Calculated properties

Bi2 O6 Pb1 Sn1 (No. 146), La(Bi) defect (site 2 of 2), substituted fraction x = 1/8
functional: LDA
a: 5.990 Å

ordered Mg0.75Zn0.25O (No. 65), Ga(Zn) defect, substituted fraction x = 1/4
functional: PBE
a: 6.071 Å
b lattice parameter: 8.586 Å
c-axis length: 3.039 Å
⟨d⟩ from the doped site to its 6 NNs: 2.172 Å
volumetric strain based on volume per atom: 1.698 %

SiO2 (C2221)
functional: r2SCAN
a: 4.942 Å
b lattice parameter: 8.843 Å
c-axis length: 8.208 Å
ρ: 2.225 g/cm³
average nearest-neighbor distance ⟨dNN⟩: 1.607 Å
min. internuclear distance: 1.602 Å
measured: a = 5.034, b = 8.755, c = 8.212 Å (diffraction, on the paper's own axes), density = 2.26 g/cm³ (α-tridymite)

N3 Sc2 Y1 (No. 12), S(N) defect (site 1 of 2), substituted fraction x = 1/15
functional: PBE
a: 5.773 Å
b lattice parameter: 9.952 Å
c-axis length: 3.319 Å
⟨d⟩ from the doped site to its 6 NNs: 2.514 Å
volumetric strain based on volume per atom: 3.048 %

Bi2 Cl1 O4 Y1 (No. 123), Cd(Bi) defect, x_Cd = 12.5%
functional: r2SCAN
a: 3.874 Å
c-axis length: 8.879 Å
⟨d⟩ from the doped site to its 4 NNs: 2.279 Å
volumetric strain based on volume per atom: -0.536 %

C2 In1 V1 (No. 156)
functional: PBEsol
a: 3.414 Å
c-axis length: 5.444 Å

Re1 Ru3 (No. 194)
functional: PBEsol
a: 5.414 Å
c-axis length: 4.282 Å

ordered Hf0.5Ti0.5N (No. 123), Pb(Ti) defect, substituted fraction x = 1/8
functional: PBEsol
a: 3.134 Å
c-axis length: 4.425 Å
⟨d⟩ from the doped site to its 6 NNs: 2.388 Å
volumetric strain based on volume per atom: 4.043 %

NiCuZn2 (Pmmm)
functional: PBEsol
a: 2.638 Å
b lattice parameter: 3.404 Å
c-axis length: 5.292 Å
ρ: 8.840 g/cm³
average nearest-neighbor distance ⟨dNN⟩: 2.518 Å
min. internuclear distance: 2.509 Å

Nb2 Pt1 Ru1 (No. 123)
functional: r2SCAN
a: 2.881 Å
c-axis length: 7.717 Å
ρ: 12.49 g/cm³
average nearest-neighbor distance ⟨dNN⟩: 2.767 Å
min. internuclear distance: 2.729 Å

Ga2AsSb (P3m1)
functional: PBE
a: 4.222 Å
c-axis length: 6.961 Å
ρ: 5.193 g/cm³
average nearest-neighbor distance ⟨dNN⟩: 2.547 Å
min. internuclear distance: 2.500 Å

Au2Cu (P-3m1)
functional: PBE
a: 2.896 Å
c-axis length: 6.702 Å

Ag1 Au5, (100) slab, approx. thickness: 14 Å, orientation: {111} (parent cubic basis)
functional: PBE
a: 2.963 Å
b lattice parameter: 5.054 Å
average nearest-neighbor distance ⟨dNN⟩: 2.910 Å
thickness between the outermost atoms: 11.97 Å

HgAlInS2Se2 (C2), Ag substituting for Hg, 1 in 5
functional: PBE
a: 8.065 Å
b lattice parameter: 11.19 Å
c-axis length: 5.717 Å
⟨d⟩ from the doped site to its 4 NNs: 2.582 Å
volumetric strain based on volume per atom: -0.450 %

Ir1 Si2 Ti1 (No. 31)
functional: PBE
a: 3.945 Å
b lattice parameter: 5.725 Å
c-axis length: 5.055 Å
ρ: 8.618 g/cm³
average nearest-neighbor distance ⟨dNN⟩: 2.519 Å
min. internuclear distance: 2.472 Å

Ag1 O1, (101) slab, ca. 8 Å thick
functional: PBEsol
a: 3.227 Å
b lattice parameter: 6.357 Å
average nearest-neighbor distance ⟨dNN⟩: 2.044 Å
thickness between the outermost atoms: 6.577 Å

Au3 Rb3 Sb2 (No. 166), Pt(Au) defect, substituted fraction x = 1/12
functional: PBEsol
a: 6.377 Å
c-axis length: 21.76 Å
⟨d⟩ from the doped site to its 2 NNs: 2.610 Å
volumetric strain based on volume per atom: -0.086 %

SnSi2N4 (P21/m), B substituting for Si (site 2 of 2), 1 in 8
functional: r2SCAN
a: 7.897 Å
b lattice parameter: 3.030 Å
c-axis length: 8.044 Å
⟨d⟩ from the doped site to its 4 NNs: 1.629 Å
volumetric strain based on volume per atom: -2.143 %

cubic SrTiO3 (No. 221), In(Ti) defect, x_In = 25%
functional: PBEsol
a: 3.959 Å
⟨d⟩ from the doped site to its 6 NNs: 2.084 Å
volumetric strain based on volume per atom: 5.640 %

Ge1 N2 O1 Si1 (No. 8), Ga(Si) defect, x_Ga = 25%
functional: PBE
a: 5.734 Å
b lattice parameter: 9.349 Å
c-axis length: 5.109 Å
⟨d⟩ from the doped site to its 4 NNs: 1.892 Å
volumetric strain based on volume per atom: 4.595 %

O3 W1 (No. 204), Ta(W) defect, substituted fraction x = 1/8
functional: PBE
a: 7.698 Å
⟨d⟩ from the doped site to its 6 NNs: 1.969 Å
volumetric strain based on volume per atom: 1.203 %

YScInN3 (C2/m), Ge substituting for In, 16.7% Ge
functional: r2SCAN
a: 11.14 Å
b lattice parameter: 3.348 Å
c-axis length: 9.239 Å
⟨d⟩ from the doped site to its 6 NNs: 2.377 Å
volumetric strain based on volume per atom: 0.181 %

Cd1 Pt1 Y1, (110) slab, ca. 8 Å thick
functional: PBEsol
a: 5.166 Å
b lattice parameter: 9.177 Å
average nearest-neighbor distance ⟨dNN⟩: 2.849 Å
thickness between the outermost atoms: 5.379 Å

skutterudite EuOs4Sb12
functional: PBE
a: 9.433 Å
measured: a = 9.325 Å (single crystal, 296 K, single-crystal X-ray diffraction)